HfPdAgAl in F-43m, Sn_Al, 1 in 8 | r2SCAN+SOC | D(E) averaged from about 0.4 eV below to about 0.4 eV above EF 0.345 states/eV per atom
Pd5AuAs in P4/mmm, neutral V_Pd (11-fold site), 28-atom cell | r2SCAN meta-GGA | D(E) averaged from about 0.4 eV below to about 0.4 eV above EF 0.500 states/eV per atom
Lu2CCl2 in R-3m, freestanding sheet, 1 layer | HSE06+D3 | theoretical lowest direct band-gap energy E_dir 1.934 eV | hole eff. mass (directional harmonic avg.) 0.720 m_0
CaSc2O4 in I41/amd, P_O, 1 in 16 | vdW-DF-cx | total magnetic moment per cell 1 Bohr magnetons | largest atomic spin magnetic moment 0.577 Bohr magnetons
InGa2Al3As6 in Pmm2 | r2SCAN meta-GGA | cell parameter a 4.057 Å | cell parameter along the b axis 12.19 Å | lattice parameter c 5.749 Å
MnCN2 in R-3m, As substituting for N, 1 in 16 | DFT (PBEsol) | total magnetic moment per cell 0.000 Bohr magnetons | largest atomic spin magnetic moment 4.159 Bohr magnetons
Li3Ba2NbN4 in C2/c | DFT (PBEsol) | hole eff. mass (directional harmonic avg.) 1.860 m_0
Ta2Ru3Pd3 in Pmmm, Ni_Pd (next to 2 Pd, 6 Ru and 4 Ta), 1 in 12 | PET-OMat-S (machine-learned potential) | substitution energy E_sub 0.13 eV
MgCdZn2Se4 in Cm | PET-OMat-S (machine-learned potential) | V/N 25.9 Å³/atom
Cs2ThCl6 in Fm-3m, (111)-oriented surface, 6.2 Å film | HSE06 hybrid DFT | mean NN distance 2.891 Å | distance between the top and bottom atomic planes of the slab 2.997 Å | shortest nearest-neighbor distance 2.682 Å
zeta′-Au5Sn, Sc_Sn, 1 in 4 | HSE06 hybrid DFT (remark: doubtful) | substitution energy E_sub -2.22 eV
Sc3BiS6 in P21/m | r2SCAN meta-GGA | mean separation ⟨d⟩ between sulfur and its 3 closest neighbors 2.625 Å
LaPdAgSn2 in P4/nmm, (100)-oriented surface, 6.8 Å film | HISS (remark: doubtful: it includes the strain energy of another functional's geometry) | surface energy σ 1.09 J m⁻²
ZrWSi in Pnma, (001)-oriented surface, 8.2 Å film | DFT (PBEsol) | theoretical band gap 0.00 eV
InGa5P3Sb3 in P1, neutral Sb_Ga (site 5 of 5), 24-atom cell, from the pure elements | TM (remark: doubtful: it includes the strain energy of another functional's geometry) | formation enthalpy 1.76 eV
Al3As2Sb in P63mc, (10-10)-oriented surface, 3.6 Å film | HSE06 hybrid DFT | theoretical band gap 2.49 eV
LaPt2Ag3 in P6/mmm | SCAN+rVV10 | D(E) averaged from about 0.4 eV below to about 0.4 eV above EF 0.319 states/eV per atom
Ti6Al2N in Fm-3m, neutral V_Al, 36-atom cell, from the pure elements | MACE-MPA-0 (machine-learned potential) | formation enthalpy 3.36 eV
InGaZnO4 in R3m, Mn_Zn, 1 in 4 | r2SCAN+rVV10 (remark: doubtful) | theoretical maximum bandgap in the neighbourhood of the Fermi energy 0.684 eV [observed: undoped InGaZnO4 (R-3m): band gap 3.27 eV (powder, optical gap)]
VRh5 in Cmmm | rev-vdW-DF2 | D(E) averaged from about 0.2 eV below to about 0.2 eV above EF 0.797 states/eV per atom
Ga2BN2P in Imm2, (100)-oriented surface, 6.4 Å film | PBEsol+D3(BJ) | ionization potential 5.27 eV
InNbO4 in P2/c, Na substituting for In, 1 in 4 | mTASK | total magnetic moment per cell 2 Bohr magnetons | largest atomic spin magnetic moment 0.445 Bohr magnetons
Zn7S4Te3 in R3m | r2SCAN meta-GGA | cell parameter a 4.039 Å | lattice parameter c 69.18 Å
MnTi3C2As2 in P3m1 | DFT (PBEsol) | D(E) averaged from about 0.4 eV below to about 0.4 eV above EF 0.461 states/eV per atom | spin polarisation in the vicinity of the Fermi level 4.49 % | largest atomic spin magnetic moment 1.532 Bohr magnetons